Q: What does PBEsol give for beta-K2Hg3Ge2S8 (-3% uniaxial strain along [100])?
A: The a-axis length is 9.328 Å, the length of lattice vector b is 8.555 Å, the unit-cell edge length c is 9.704 Å, the crystallographic density Dx is 4.654 g/cm^3, the mean nearest-neighbor separation is 2.381 Å and the shortest S nearest-neighbour distance is 2.188 Å.
As measured, K2Hg3Ge2S8 (C2) has a = 9.595, b = 8.361, c = 9.664 Å (single crystal, 293 K, single-crystal X-ray diffraction, on the paper's own axes). As measured, unstrained K2Hg3Ge2S8 (α, orthorhombic, Aea2) has a density of 4.674 g/cm³ (X-ray density).

Q: What does r²SCAN give for CsAgGe2Cl6 [No. 123] (remark: doubtful: it includes the strain energy of another functional's geometry)?
A: The ΔEf is -1.0 eV/atom.

Task: estimate the r²SCAN result for SrCaGaTaO6 [No. 82] (+3.6% biaxial strain in the (001) plane) (remark: doubtful).
Answer: me* 3.65 m0

Q: What does PBEsol give for Li3Bi (trilithium bismuthide) [No. 194] (+2.4% uniaxial strain along [11-20], other dimensions held) (remark: doubtful)?
A: The low-frequency dielectric constant is 15.

Q: What does WC give for Y2InGaO6 [P-6m2]?
A: The me* is 0.37 m0.

Task: estimate the PBEsol result for Ba2BiTaO6 [C2/m].
Answer: ΔEf -2.6 eV/atom

Q: What does PET-MAD-S 1.6 (machine-learned potential) give for zinc blende iron mononitride?
A: The cell volume per atom is 9 Å3/atom.
Experiment gives it a volume of 9.99 Å³/atom (diffraction).

Task: estimate the PBE+D4 result for diamond (carbon).
Answer: me* 0.40 m0
In experiments on it, the electron mass is 0.386 m_e (diamond, single crystal, conductivity, time-resolved cyclotron resonance).